First-principles data

Q: What does PET-OMat-S (machine-learned potential) give for Fe2Co2Pt3 (I4mm) (remark: without LO-TO splitting)?
A: The top zone-centre optical mode is 254 cm-1.

Task: estimate the MACE-MPA-0 (machine-learned potential) result for Sn3Sr2BaO9 (P4/mmm) ((001) plane strained biaxially by +3%).
Answer: volume 14.8 Å^3/atom

Q: What does DFT-PBE give for TaAs (Fm-3m)?
A: The D(E) averaged from about 0.2 eV below to about 0.2 eV above EF is 0.828 states/eV per atom, the Hill-averaged shear modulus GH is 43.87 GPa, the Young's modulus (Voigt–Reuss–Hill average) is 120.4 GPa, the total energy with respect to the I41md structure is 567.8 meV/atom and the polycrystalline Poisson's ratio ν (Hill average) is 0.372.

Task: estimate the DFT-r2SCAN result for Ru2LaKO6 (I-42m).
Answer: enthalpy of formation -1.96 eV/atom

Task: estimate the DFT-PBE result for NaLaW2O8 (I-4) (+2% uniaxial strain along [001]).
Answer: a-axis length 5.395 Å, length of lattice vector c 11.97 Å, D_calc 6.269 g/cm3, mean nearest-neighbour (NN) spacing 1.932 Å, minimum first-shell distance around Na 2.592 Å and distance from Na to its farthest first-shell neighbor 2.616 Å

Task: estimate the DFT-PBE result for Ga2AlInSb4 (Pmm2) (+1.5% uniaxial strain along [010]).
Answer: uniaxial stress σ (positive in tension) 0.964 GPa

Task: estimate the DFT-r2SCAN result for rock-salt ZrN (Fm-3m) (-0.75% biaxial strain in the (001) plane).
Answer: volume 11.9 Å^3/atom
Measurements on unstrained ZrN (Fm-3m) find a volume of 11.99 Å³/atom (diffraction).

Task: estimate the DFT-PBEsol result for Mn3TeO6 (trimanganese tellurate) (R3).
Answer: D_calc 5.678 g/cm3, mean nearest-neighbour (NN) spacing 2.004 Å, a-axis length 5.308 Å, length of lattice vector c 13.97 Å and avg. NN distance at the Mn site (6 neighbors) 2.171 Å
In experiments on Mn3TeO6 (Mg3TeO6 type, R-3), the density is 5.19 g/cm³ (pycnometry).

Task: estimate the DFT-PBEsol result for WMo (Pmm2) (+2.4% uniaxial strain along [010]).
Answer: a-axis length 4.401 Å, unit cell dimension b 4.552 Å, length of lattice vector c 6.255 Å, D_calc 14.83 g/cm3, mean nearest-neighbour (NN) spacing 2.698 Å and minimum first-shell distance around W 2.697 Å

Q: What does PBE0@PBE give for wurtzite zinc monoxide (P6_3mc)?
A: The theoretical VBM–CBM gap is 3.25 eV.
As measured, ZnO (P63mc) has a band gap of 3.2 eV (wurtzite).

Task: estimate the DFT-r2SCAN result for V2TaN3 (P-6m2).
Answer: volume 9.4 Å^3/atom

Task: estimate the WC result for Zr3Sr2BaO9 (Cmmm).
Answer: theoretical VBM–CBM gap 3.15 eV

Q: What does mBJ give for Sr2PbSnO6 (Fm-3m) (remark: doubtful)?
A: The direction-averaged hole mass mh (harmonic mean) is 1.383 mₑ.

Task: estimate the DFT (LDA) result for BaSnF4 (P4/nmm) (remark: doubtful: it includes the strain energy of another functional's geometry).
Answer: enthalpy of formation -3.27 eV/atom

Q: What does PBE+D3 give for ZnMgSe2 (Cmmm)?
A: The me* is 0.15 mₑ.

Q: What does PBE+D3(BJ) give for a free-standing 2D crystal of Sn3Se5S (remark: doubtful)?
A: The E_vac − E_VBM is 6.17 eV.

Task: estimate the PET-MAD-S 1.6 (machine-learned potential) result for MoSiC2 (P3m1) ((10-10) plane strained biaxially by +3%) (remark: without LO-TO splitting).
Answer: top zone-centre optical mode 764 cm-1

Task: estimate the DFT (LDA) result for SnGe3Se4 (Pm) ((001) biaxial strain, ε∥ = +1.5%, ε⊥ = 0).
Answer: theoretical lowest direct bandgap 0.748 eV

Task: estimate the PW91 result for WOS (Cmmm).
Answer: D(E) averaged from about 0.2 eV below to about 0.2 eV above EF 0.377 states/eV per atom

Task: estimate the PBE0 result for TaInS2Se2 (Pm).
Answer: theoretical VBM–CBM gap 1.23 eV

Q: What does MACE-MPA-0 (machine-learned potential) give for HfSnSiO6 (P222_1) (P2221-ordered, unlike-pair fraction 100%)?
A: The volume is 20.2 Å^3/atom.

Q: What does GW (G0W0 from PBE) give for NaNbO3 (sodium metaniobate) (Amm2)?
A: The theoretical lowest direct bandgap is 4.369 eV.
In the lab, NaNbO3 (Pbcm) shows a smallest direct gap of 4.45 eV (295 K, spectroscopic ellipsometry).

Task: estimate the MACE-MPA-0 (machine-learned potential) result for Ti3NbO8 (P2/m) ((010) plane strained biaxially by +2%).
Answer: volume 11.4 Å^3/atom

Q: What does HSE06+D3(BJ) give for PbHgBaSe3 (P-6) (pressure: 2 GPa)?
A: The theoretical VBM–CBM gap is 0.00 eV.

Task: estimate the DFT-PBE result for Al2AsSb (C222).
Answer: me* 0.14 mₑ

Q: What does DFT-PBE give for Ba2TiO4 (dibarium titanate) (I4/mmm)?
A: The theoretical lowest direct bandgap is 1.963 eV.

Q: What does DFT-PBEsol give for a sheet of Ge4P2BrCl (+1.5% uniaxial strain in its plane, at right angles to a shortest lattice vector) (remark: doubtful)?
A: The direction-averaged hole mass mh (harmonic mean) is 0.707 mₑ.

Q: What does revTPSS give for Ti5HfC2N2 (C2) (remark: doubtful: it includes the strain energy of another functional's geometry)?
A: The enthalpy of formation is -1.16 eV/atom.

Q: What does MS2 give for TiHfSi2O8 (I-4m2)?
A: The enthalpy of formation is -3.15 eV/atom.

Q: What does DFT (LDA) give for TaTiSi2 (Cmmm) (+1.6% biaxial strain in the (010) plane, other dimensions held)?
A: The theoretical VBM–CBM gap is 0.00 eV.

Q: What does rigid-ion Morse (force field) give for SnGeO4 (I-4m2) (uniaxial strain ε = +1.2% along [001])?
A: The volume is 11.8 Å^3/atom.

Task: estimate the RPBE result for MnCdTe2 (Cm) (applied [100]–[010] shear of +1.5%).
Answer: maximum local spin moment 4.059 μ_B